- lead metastannate (Amm2): DFT (PBE) (remark: without LO-TO splitting) maximum zone-center phonon frequency (no LO-TO splitting) 606 1/cm
- MoSSe, isolated sheet: r2SCAN meta-GGA (remark: doubtful) electron affinity 3.90 eV
- h-scandium nitride (P6₃/mmc): revPBE+D3(BJ)-ATM (remark: without LO-TO splitting) maximum zone-center phonon frequency (no LO-TO splitting) 511 1/cm; vs lab value: ScN (Fm-3m): highest zone-centre phonon = 340.7 cm⁻¹ (film, spectroscopic ellipsometry)
- AlCuSSe (R3m), -2.25% biaxial strain parallel to (11-20): HSE06+D4 (remark: doubtful: the step to a band edge, which was taken from another method's bands, may not hold here) theoretical bandgap 0.98 eV
- Al8P2As3Sb3 (P3m1): DFT-LDA average volume per atom 24.2 Å³ per atom
- Mn₇Y₂Ba₄O₁₅ (Cmmm): PBE+U formation energy -2.60 eV per atom
- tetragonal platinum(II) sulfide, -0.75% biaxial strain parallel to (001): DFT (PBE) E_strain 1.082 meV per atom, average in-plane normal stress (+ tensile, − compressive) -1.164 GPa
- Mg2Cd2Se3Te (Cm): PBE+D3(BJ) formation energy -0.80 eV per atom
- AlB₃N₄ (C2/m), -1% biaxial strain parallel to (001): DFT-LDA (remark: doubtful: the cell may not be fully relaxed) theoretical direct band gap 2.483 eV
- Al₂NP (P-4m2): revPBE C33 152.0 GPa, C44 84.83 GPa
- Ruddlesden–Popper Ir₂Sr₃O₇ (Ccce), -1% [100] uniaxial strain: DFT (PBEsol) average volume per atom 13.0 Å³ per atom
- GaInSb₂ (P3m1): DFT-LDA average volume per atom 31.0 Å³ per atom
- ReMo₂WS₈ (Pmm2), +0.75% [001] uniaxial strain: PBE+D3(BJ) E_strain 0.540 meV per atom, uniaxial stress σ (positive in tension) 1.371 GPa
- Li₂SbNbO₆ (R-3), +2% [11-20] uniaxial strain: DFT (PBEsol) (remark: doubtful) electron effective mass m* 0.71 m_0
- 10H-ZnS (P63mc), -1.6% biaxial strain in the (0001) plane: DFT-LDA hole conductivity effective mass (directional harmonic mean) 0.418 m_0; vs lab value: unstrained ZnS (phase not stated): hole mass = 0.58 m_e
- Al₂Ga₄SbPAs₄ (C2): GFN1-xTB (tight binding) average volume per atom 23.7 Å³ per atom
- SnZrPb₂O₆ (P4mm), -2.4% [001] uniaxial strain: DFT (PBE) electron effective mass m* 0.33 m_0
- Al₄P₂AsSb (Pmm2), uniaxial ε_[001] = +3%, ε_⊥ = 0: DFT (PBEsol) E_strain 6.692 meV per atom, uniaxial stress σ (positive in tension) 3.136 GPa
- In₂GeSiO₇ (Cm), -1% biaxial strain parallel to (001): DFT (PBEsol) a 6.515 Å, b-axis length 8.659 Å, lattice parameter c 4.881 Å, density 5.442 g cm⁻³, average nearest-neighbor distance 1.760 Å, min. Si–1NN distance 1.608 Å
- W₃V₂C₂N₃ (Pm): SevenNet-l3i5 (machine-learned potential) average volume per atom 9.9 Å³ per atom
- BiAsPI (P3m1): DFT-LDA density of states N(E) averaged over approximately E_F ± 0.4 eV 0.379 states/eV per atom
- MnPdFe₂ (P3m1), +2% biaxial strain parallel to (0001): DFT (PBEsol) (remark: not the ground state; doubtful) perpendicular strain ε_⊥ along the (0001) normal -0.991 %
- potassium hexachlorostannate (Fm-3m), under an applied pressure of 1 GPa: DFT (PBE) theoretical bandgap 2.34 eV
- LiF (Fm-3m): r2SCAN meta-GGA theoretical bandgap 9.83 eV; vs lab value: band gap = 13.7 eV (rock salt, mostly low-temperature values)